Calculated properties

BaErB2O6 in R-3; DFT (PBEsol) (remark: doubtful: the cells may be in different spin or electronic states, so their differences needn't come from the stated change; without LO-TO splitting); highest-frequency Γ mode without LO–TO splitting: 1200 cm-1
A7 antimony, +3% (10-10) biaxial strain, out-of-plane dimension fixed; PET-OMAD-S (machine-learned potential) (remark: without LO-TO splitting); highest-frequency Γ mode without LO–TO splitting: 141 cm-1; vs lab value: unstrained Sb (R-3m): highest zone-centre phonon = 155.8 cm⁻¹ (single crystal, 7 K, femtosecond pump-probe reflectivity)
B3PAsSb in P3m1; DFT (r2SCAN) (remark: without LO-TO splitting); highest-frequency Γ mode without LO–TO splitting: 780 cm-1
chalcopyrite zinc tin nitride, 5 GPa; DFT (r2SCAN) (remark: without LO-TO splitting); highest-frequency Γ mode without LO–TO splitting: 685 cm-1
ZrMgNa$_2$Se$_4$ in P2/m, #10, (010) plane strained biaxially by -0.5%; DFT (r2SCAN) (remark: without LO-TO splitting); highest-frequency Γ mode without LO–TO splitting: 275 cm-1
WScO$_4$ in Cmmm, #65; DFT (PBEsol) (remark: without LO-TO splitting); highest-frequency Γ mode without LO–TO splitting: 820 cm-1
MoNa$_2$O$_2$S$_2$ in C2/c, #15; DFT (r2SCAN) (remark: without LO-TO splitting); highest-frequency Γ mode without LO–TO splitting: 901 cm-1
TaMnIrAl in F-43m; DFT (r2SCAN) (remark: without LO-TO splitting); highest-frequency Γ mode without LO–TO splitting: 319 cm-1
BiHgCsF$_6$ in P312, #149; PET-MAD-S 1.6 (machine-learned potential) (remark: without LO-TO splitting); highest-frequency Γ mode without LO–TO splitting: 415 cm-1
hafnia in Pca2$_1$, #29, uniaxially strained by -0.5% along [100]; DFT (r2SCAN) (remark: without LO-TO splitting); highest-frequency Γ mode without LO–TO splitting: 742 cm-1; vs lab value: unstrained HfO2 (P21/c): highest zone-centre phonon = 773 cm⁻¹ (Raman scattering)
AlB3P2As2 in P3m1, -1% biaxial strain in the (0001) plane; hybrid DFT (HSE06) (remark: without LO-TO splitting); highest-frequency Γ mode without LO–TO splitting: 767 cm-1
orthorhombic Cu$_3$AsS$_4$, (100) plane strained biaxially by -0.5%; DFT (PBEsol) (remark: without LO-TO splitting); highest-frequency Γ mode without LO–TO splitting: 347 cm-1
GaInNa$_2$S$_4$ in I-4, #82; PET-OMAD-S (machine-learned potential) (remark: without LO-TO splitting); highest-frequency Γ mode without LO–TO splitting: 349 cm-1
RbLiCdO2 in C2/m; DFT (PBEsol) (remark: without LO-TO splitting); highest-frequency Γ mode without LO–TO splitting: 498 cm-1
alpha-cobalt in P6$_3$/mmc, #194; PET-OMat-S (machine-learned potential) (remark: without LO-TO splitting); highest-frequency Γ mode without LO–TO splitting: 264 cm-1
BaLiSb in P-6m2, #187, at the lattice parameters of LiBaAs; DFT (PBEsol) (remark: without LO-TO splitting); highest-frequency Γ mode without LO–TO splitting: 451 cm-1
Ca$_2$Sr$_6$N$_4$Se in R3m, #160; DFT (PBEsol) (remark: without LO-TO splitting); highest-frequency Γ mode without LO–TO splitting: 435 cm-1
BaZn2GaSi in I4mm; hybrid DFT (HSE06) (remark: without LO-TO splitting); highest-frequency Γ mode without LO–TO splitting: 276 cm-1
SnCdZn6Se8 in P-42m; DFT (PBEsol) (remark: without LO-TO splitting); highest-frequency Γ mode without LO–TO splitting: 219 cm-1
InBr2I in C2/m; r2SCAN+rVV10 (remark: without LO-TO splitting); highest-frequency Γ mode without LO–TO splitting: 163 cm-1
Ni$_2$PdTaGe$_2$ in P4mm, #99; SevenNet-0 (machine-learned potential) (remark: without LO-TO splitting); highest-frequency Γ mode without LO–TO splitting: 266 cm-1
PdPtHfMg in F-43m, #216; SevenNet-l3i5 (machine-learned potential) (remark: without LO-TO splitting); highest-frequency Γ mode without LO–TO splitting: 243 cm-1
zinc indium selenide in P-42m, #111, (001) plane strained biaxially by +1%; DFT (PBEsol) (remark: without LO-TO splitting); highest-frequency Γ mode without LO–TO splitting: 208 cm-1
AuPt in R-3m, #166; DFT (LDA) (remark: without LO-TO splitting); highest-frequency Γ mode without LO–TO splitting: 181 cm-1
Nb$_2$Hf$_2$CN$_2$ in Imm2, #44; PET-OMat-S (machine-learned potential) (remark: without LO-TO splitting); highest-frequency Γ mode without LO–TO splitting: 598 cm-1
LaRh2PtB in P4/mmm; hybrid DFT (HSE06) (remark: without LO-TO splitting); highest-frequency Γ mode without LO–TO splitting: 536 cm-1
Sc4In3N7 in R3m; DFT (r2SCAN) (remark: without LO-TO splitting); highest-frequency Γ mode without LO–TO splitting: 645 cm-1
CaBa$_3$S$_4$ in Cmmm, #65; PET-OMAD-S (machine-learned potential) (remark: without LO-TO splitting); highest-frequency Γ mode without LO–TO splitting: 247 cm-1
MgCa$_2$PAs in Cmc2$_1$, #36, (010) plane strained biaxially by +0.8%; DFT (r2SCAN) (remark: without LO-TO splitting); highest-frequency Γ mode without LO–TO splitting: 346 cm-1
CdZn4Se4Te in R3m, at 0.5 GPa; DFT (r2SCAN) (remark: without LO-TO splitting); highest-frequency Γ mode without LO–TO splitting: 235 cm-1
PbThCs$_2$SeS$_3$ in Pm, #6; hybrid DFT (HSE06) (remark: without LO-TO splitting); highest-frequency Γ mode without LO–TO splitting: 275 cm-1
Li$_5$LaF$_8$ in I-4m2, #119; DFT (PBEsol) (remark: without LO-TO splitting); highest-frequency Γ mode without LO–TO splitting: 536 cm-1